DFT results

r2SCAN run on MnPd2Zn in Pmma finished: mean atomic volume = 14.6 Å3/atom
r2SCAN run on BaIr2Si2 in I4/mmm finished: mean atomic volume = 20.5 Å3/atom
r2SCAN+U run on triclinic NiV2O6 finished: mean atomic volume = 10.9 Å3/atom; vs observed: volume = 10.88 Å³/atom (diffraction)
r2SCAN+U run on VO2 in P4_2/m finished: mean atomic volume = 9.9 Å3/atom; vs observed: VO2 (P21/c): volume = 9.84 Å³/atom (diffraction)
r2SCAN run on Mn3PtGa2 in P-6m2 finished: mean atomic volume = 14.7 Å3/atom
r2SCAN run on Ti3WN6 in Pm finished: mean atomic volume = 10.2 Å3/atom
r2SCAN run on RbCeHgO3 in C2/m finished: mean atomic volume = 22.4 Å3/atom
r2SCAN+rVV10 run on Si3As2Se3 in P-1 finished: mean atomic volume = 25.1 Å3/atom
r2SCAN run on Sr3YFeN4 in P2_1/m finished: mean atomic volume = 17.8 Å3/atom
r2SCAN run on rutile-type ZrO2 in P42/mnm, no spin finished: mean atomic volume = 12.9 Å3/atom; vs observed: ZrO2 (P21/c): volume = 11.73 Å³/atom (298 K, diffraction)
r2SCAN run on AlPO4 in P1 finished: mean atomic volume = 13.1 Å3/atom; vs observed: AlPO4 (P3121): volume = 12.86 Å³/atom (diffraction)
r2SCAN run on CaAuAlO4 in P212121 finished: mean atomic volume = 13.0 Å3/atom
r2SCAN+rVV10 run on Sc3MgPtP5 in R3m finished: mean atomic volume = 18.3 Å3/atom
r2SCAN run on Sr2SbI in R-3m finished: mean atomic volume = 40.3 Å3/atom
r2SCAN run on Cu4O in P2/m finished: mean atomic volume = 11.2 Å3/atom
HSE06 run on Cs6MgGe8 in Fmm2 finished: mean atomic volume = 38.4 Å3/atom
r2SCAN+rVV10 run on ScIn3Se6 in R3m finished: mean atomic volume = 26.9 Å3/atom
r2SCAN+U run on PdTiO2 in Cmcm finished: mean atomic volume = 12.7 Å3/atom
r2SCAN+U run on Y2MgSiO6 in P2_1/c finished: mean atomic volume = 12.3 Å3/atom
r2SCAN+rVV10 run on Au2O3Se3S in P1 finished: mean atomic volume = 19.4 Å3/atom
r2SCAN run on Ti3MnRu2O in Fd-3m finished: mean atomic volume = 13.3 Å3/atom
r2SCAN+U+rVV10 run on BiNi2TiO6 in P31c finished: mean atomic volume = 11.3 Å3/atom
r2SCAN run on Ti3N in P6322 finished: mean atomic volume = 13.8 Å3/atom
r2SCAN run on SrCaZr2N2S2F2 in Pmm2 finished: mean atomic volume = 17.1 Å3/atom
r2SCAN run on Cu5NiAl6Se10S2 in Pmm2 finished: mean atomic volume = 20.9 Å3/atom
r2SCAN run on Rh2As in P4/nmm finished: mean atomic volume = 14.8 Å3/atom
r2SCAN+rVV10 run on Cu3AsTe4 in P-43m finished: mean atomic volume = 26.1 Å3/atom
r2SCAN run on CoPd7Si4 in P-6 finished: mean atomic volume = 13.9 Å3/atom
r2SCAN run on CsBaSi2NH6F22 in P1 finished: mean atomic volume = 13.9 Å3/atom
r2SCAN run on Sc2O3 in P6_3cm finished: mean atomic volume = 12.0 Å3/atom; vs observed: Sc2O3 (Ia-3): volume = 11.89 Å³/atom (296 K, diffraction)
r2SCAN run on Hf2ZrNi9 in R-3m finished: mean atomic volume = 12.7 Å3/atom
HSE06+D3 run on Tl4In2Se5 in P4_132 finished: mean atomic volume = 33.1 Å3/atom